Simulation summary

## rhombohedral selenium [R$\bar{3}$, #148]
AFQMC results
atomization energy per atom: 2.590 eV/atom
measured: Se (P3121): cohesive energy 217 kJ/mol (0 K)

## rhombohedral Si$_9$C [R3m, #160]
SevenNet-l3i5 (machine-learned potential) results
E$_f$: 0.16 eV/atom

## B2 RuAl [Pm-3m]
GGA-PBEsol results
D(E) averaged from about 0.4 eV below to about 0.4 eV above E$_F$: 0.764 states/eV per atom
G$_{VRH}$: 116.1 GPa
aggregate Young's modulus Y (VRH): 296.4 GPa
elastic modulus C$_{11}$: 342.4 GPa
elastic modulus C$_{12}$: 159.8 GPa
elastic modulus C$_{44}$: 136.4 GPa
measured: shear modulus 106 GPa (polycrystal, experimental column of Table 8), Young's modulus 271 GPa (polycrystal, experimental column of Table 8)

## monoclinic CsKLi$_2$ZrSe$_4$ [P2, #3]
DD-RSH-CAM results
theoretical band-gap energy: 4.35 eV

## tetragonal Ca$_2$LaNbO$_6$ [I4/m, #87]
r²SCAN+D3(BJ)-ATM results
ε$_∞$ (isotropic average): 4.379
direction-averaged n(0): 2.093
refractive index difference n$_e$ − n$_o$: 0.035

## Ba2TiS2Te2 [I4/mmm]
GGA-PBEsol results
D(E) averaged from about 0.2 eV below to about 0.2 eV above E$_F$: 0.195 states/eV per atom
G$_{VRH}$: 21.51 GPa
aggregate Young's modulus Y (VRH): 56.42 GPa
elastic modulus C$_{11}$: 100.1 GPa
elastic modulus C$_{12}$: 51.18 GPa
elastic modulus C$_{13}$: 18.50 GPa

## tetragonal Si$_2$CGe [I$\bar{4}$2d, #122], -2.25% biaxial strain in the (001) plane
GGA-PBEsol results
average volume per atom: 14.4 A^3/atom

## rhombohedral CdGaSbS [R3m, #160], -2.4% biaxial strain in the (11-20) plane
HSE results
lattice constant a: 4.209 Å
lattice constant c: 20.27 Å
D$_{calc}$: 5.276 g/cc
mean NN distance: 2.448 Å
minimum distance from Ga to its nearest neighbors: 2.313 Å
maximum distance from Ga to its first-shell neighbors: 2.610 Å

## monoclinic PbSnSSe [P2/m, #10]
PET-OMAD-S (machine-learned potential) results
E$_f$: -0.48 eV/atom

## trigonal Mg$_2$Rh [P$\bar{3}$m1, #164]
r²SCAN+rVV10 results
average volume per atom: 16.2 A^3/atom

## tetragonal Sr$_2$PtZnN [P4/mmm, #123]
HSE results
theoretical band-gap energy: 0.00 eV

## Ag2SrCdCl6 [R3]
MS1 results
remark: doubtful
hole conductivity effective mass (directional harmonic mean): 2.349 m_0